First-principles data

SrTl2 (P6_3/mmc, No. 194) was studied in DFT (r2SCAN), where its average volume per atom equals 31 A^3/atom. Experiment gives SrTl2 (P63/mmc) a volume of 30.53 Å³/atom (diffraction). Within DFT (r2SCAN), half-Heusler LiZnAs (F-43m) is found to have an average volume per atom of 17 A^3/atom. Within DFT (PBEsol), NaBa2TcH6 (P-3m1) is found to have an average volume per atom of 15 A^3/atom. LaRu4Sb12 (Im-3) was studied in DFT (r2SCAN), where its average volume per atom equals 24 A^3/atom.